[PET-MAD-S 1.6 (machine-learned potential)] ScGaAl2N4 in P-42m, +1.6% biaxial strain in the (001) plane: mean atomic volume = 11.8 A^3/atom
[MEAM (force field)] hexagonal close-packed Ir, under 10 GPa: mean atomic volume = 13.8 A^3/atom; vs lab value: Ir (Fm-3m) at ambient pressure: volume = 14.15 Å³/atom (diffraction)
[PET-OMat-S (machine-learned potential)] orthorhombic InGaAlSb3 in Imm2, (100)-plane biaxial strain: +2%: mean atomic volume = 33.1 A^3/atom
[PBE+D3(BJ)] trigonal In3GaTeSe3 in P3m1: mean atomic volume = 29.4 A^3/atom
[DFT (PBEsol)] cubic Cs2LiSbI6 in Fm-3m, under 6 GPa: mean atomic volume = 33.2 A^3/atom
[MACE-MPA-0 (machine-learned potential)] triclinic LuAg2GaO4 in P-1, P-1 ordering: mean atomic volume = 14.1 A^3/atom
[PET-OMAD-S (machine-learned potential)] trigonal Al3PAs2 in P3m1: mean atomic volume = 22.0 A^3/atom
[PBEsol+D3] trigonal BaZnSe2 in P3m1, under 0.5 GPa: mean atomic volume = 30.6 A^3/atom